Simulation summary

SOGGA predicts that LiKO (F-43m) has a lowest Γ-point phonon frequency excluding acoustic modes (imaginary reported as negative) of 163.5 1/cm, a direction-averaged optical dielectric constant of 3.318, a direction-averaged n(0) of 1.821 and a birefringence (ne − no) of 0.000.
DFT (PBEsol) predicts that CoFeWSi (F-43m) has a Debye temperature from elastic constants of 345.8 K.
EAM (force field) predicts that Ta8Al (I4/mmm) (+1% biaxial strain in the (001) plane) has a mean atomic volume of 18.2 Å3/atom.
DFT-LDA gives lithium peroxide (P-62m) (uniaxial ε_[1-100] = +3%, ε⊥ = 0) a calculated smallest direct gap of 3.060 eV. As measured, unstrained LiO (P63/mmc) has an optical gap of 3.0 eV (powder, 295 K, UV/Vis diffuse reflectance).
DFT (PBEsol) gives Sn₆AuNi₅ (R-3) (remark: without LO-TO splitting) a highest Γ-point phonon frequency of 258 1/cm.
r2SCAN meta-GGA gives TiN₂O₆F₂ (P-3) (remark: doubtful) a conduction-band effective mass of 5.30 m_0.
optB88-vdW predicts that Ag₂SrSe₂ (P-3m1) (remark: without LO-TO splitting) has a highest Γ-point phonon frequency of 162 1/cm.
PET-MAD-S 1.6 (machine-learned potential) predicts that ZrScSi₂Sb₂ (P4mm) (remark: without LO-TO splitting) has a highest Γ-point phonon frequency of 294 1/cm.
DFT (PBEsol) predicts that GaCuHf₂ (Amm2) has a polycrystalline Poisson's ratio ν (Hill average) of 0.293, a longitudinal sound velocity vl (polycrystalline) of 4.376 km s⁻¹, an aggregate shear-wave velocity VS of 2.367 km s⁻¹ and a Debye temperature from elastic constants of 303.9 K.
r2SCAN meta-GGA predicts that Ba2NF (R-3m) (at 8 GPa) (remark: doubtful) has a static k value of 63.2.
r2SCAN meta-GGA predicts that Si2GeC (Cm) has a ρ of 3.677 g cm⁻³, an average nearest-neighbor distance ⟨dNN⟩ of 2.028 Å, an a of 12.07 Å, a b-axis lattice constant of 3.512 Å, a c of 6.044 Å and a lattice parameter β (conventional cell) of 96.92 °.
r2SCAN-L predicts that In₄ZnCdO₈ (R3m) (remark: doubtful: it includes the strain energy of another functional's geometry) has an enthalpy of formation of -1.66 eV/atom.
rVV10 gives silver dicyanamide (Cmcm) (remark: doubtful: it relaxed to a cell whose proportions differ from the given one's by over 8%; without LO-TO splitting) a highest Γ-point phonon frequency of 2323 1/cm.
HSE06 hybrid DFT gives Pt₂SSeTe₂ (Cm) a calculated bandgap of 0.00 eV.
DFT (PBEsol) predicts that CoPtBr6 (R-3) has a mean atomic volume of 23.6 Å3/atom.
r2SCAN+D3(BJ) predicts that zinc-blende gallium antimonide (F-43m) (pressure: 3 GPa) has a mean atomic volume of 27.1 Å3/atom.